First-principles data

Al2GaP3 in P3m1 was studied in GFN1-xTB (tight binding) (remark: without LO-TO splitting), where its highest Γ-point phonon frequency equals 390 cm^-1.
Lu2YF9 in P-3m1 was studied in SevenNet-l3i5 (machine-learned potential) (remark: without LO-TO splitting), where its highest Γ-point phonon frequency equals 598 cm^-1.
Within SevenNet-0 (machine-learned potential), SnZrSr2O6 in I4/m (remark: without LO-TO splitting) is found to have a highest Γ-point phonon frequency of 746 cm^-1.
Within GFN1-xTB (tight binding), Ru (remark: without LO-TO splitting) is found to have a highest Γ-point phonon frequency of 202 cm^-1.
zinc-blende MgTe was studied in PET-OMat-S (machine-learned potential) (remark: without LO-TO splitting), where its highest Γ-point phonon frequency equals 224 cm^-1. As measured, MgTe (phase not stated) has a zone-centre TO phonon of 235 cm⁻¹ (300 K, Raman spectroscopy).
ZrSiO4 in P2 was studied in GGA-PBEsol (remark: without LO-TO splitting), where its highest Γ-point phonon frequency equals 1065 cm^-1. In the lab, ZrSiO4 (zircon, tetragonal, I41/amd) shows a highest zone-centre phonon of 1008 cm⁻¹ (Raman spectroscopy).
Within GGA-PBEsol, Cs2ClBr in P4/mmm (+1.2% biaxial strain in the (001) plane) (remark: without LO-TO splitting) is found to have a highest Γ-point phonon frequency of 119 cm^-1.
Al2NiRu in P4/mmm was studied in RPBE (remark: without LO-TO splitting), where its highest Γ-point phonon frequency equals 367 cm^-1.
BaCaF2Cl2 in P4mm (+1.6% uniaxial strain along [001]) was studied in DFT-LDA (remark: without LO-TO splitting), where its highest Γ-point phonon frequency equals 322 cm^-1.
tetragonal SiS2 in I-42d (uniaxially strained by -4.5% along [100]) was studied in DFT-LDA (remark: without LO-TO splitting), where its highest Γ-point phonon frequency equals 544 cm^-1. As measured, unstrained SiS2 (bulk chain structure of edge-sharing tetrahedra, Ibam) has a highest zone-centre phonon of 630 cm⁻¹ (Raman).
2H-CuGaO2 in P63/mmc (-1% biaxial strain in the (0001) plane) was studied in GGA-PBE (remark: without LO-TO splitting), where its highest Γ-point phonon frequency equals 721 cm^-1. Measurements on unstrained CuGaO2 (rhombohedral delafossite, R-3m) find a highest zone-centre phonon of 729 cm⁻¹ (Raman spectroscopy).
Within GGA-PBEsol, Sc2LaS4I in P4/mmm (uniaxially strained by -3% along [100]) (remark: without LO-TO splitting) is found to have a highest Γ-point phonon frequency of 341 cm^-1.